{"formula": "Co2Ir6Ni", "sg": "Fmmm, #69", "xc": "GGA-PBEsol", "net spin moment [μB/atom]": 0.32}
{"formula": "CuCrO2", "sg": "P63/mmc", "case": "-1.5% biaxial strain in the (0001) plane", "xc": "PBEsol+SOC", "net spin moment [μB/atom]": 0.75}
{"formula": "CrLiS2", "sg": "C2/m, #12", "case": "3 GPa", "xc": "GGA-PBEsol", "net spin moment [μB/atom]": 0.00}
{"formula": "Co2Ni", "sg": "P-3m1, #164", "case": "lattice parameters set to Co2Pt values", "xc": "GGA-PBEsol", "net spin moment [μB/atom]": 1.36}
{"formula": "As2CrMn", "sg": "Pmn2_1, #31", "xc": "HSE06 hybrid DFT", "remark": "doubtful: it relaxed to a cell whose proportions differ from the given one's by over 8%", "net spin moment [μB/atom]": 1.75}
{"formula": "Cl6Cs2CuNi", "sg": "P-3m1, #164", "case": "lattice parameters set to Rb2CuNiCl6 values", "xc": "HSE06 hybrid DFT", "net spin moment [μB/atom]": 0.30}
{"formula": "B2 MnPd", "case": "biaxially strained by -1.2% in the (001) plane", "xc": "HSE06 hybrid DFT", "remark": "not the ground state", "net spin moment [μB/atom]": 2.41}
{"formula": "F6GaKNi", "sg": "P312, #149", "case": "collinear up-up-down state", "xc": "mBEEF", "net spin moment [μB/atom]": 0.07}
{"formula": "Ca2CrO4", "sg": "I4/mmm", "case": "spins alternating (001) planes", "xc": "GGA-PBEsol", "net spin moment [μB/atom]": 0.00}
{"formula": "CuFeO2", "sg": "P6_3/mmc, #194", "case": "parallel spins", "xc": "LDA (VWN)", "net spin moment [μB/atom]": 0.25, "experiment": "CuFeO2 (delafossite, rhombohedral, R-3m): saturation moment per atom = 1.25 μB (powder, in a saturating field, 8 K, pulsed-field magnetization)"}
{"formula": "BaMoAsO6", "sg": "P-31m", "xc": "GGA-PBEsol", "net spin moment [μB/atom]": 0.11}
{"formula": "FeKSe2", "sg": "C2/c, #15", "case": "ε_biax = +1.5% in the (001) plane, all other strains zero", "xc": "r2SCAN meta-GGA", "net spin moment [μB/atom]": 0.00}
{"formula": "CoIn", "sg": "Pm-3m, #221", "xc": "r2SCAN+SOC", "net spin moment [μB/atom]": 0.39}
{"formula": "Co3NiAl2", "sg": "Cm", "xc": "TM", "net spin moment [μB/atom]": 0.54}
{"formula": "TiNb3S4Se4", "sg": "P3m1", "xc": "rVV10", "remark": "doubtful: two programs disagree under rVV10", "net spin moment [μB/atom]": 0.14}
{"formula": "Pt2S2Se4V", "sg": "P-3m1, #164", "case": "ferromagnetic configuration", "xc": "LDA (VWN)", "net spin moment [μB/atom]": 0.15}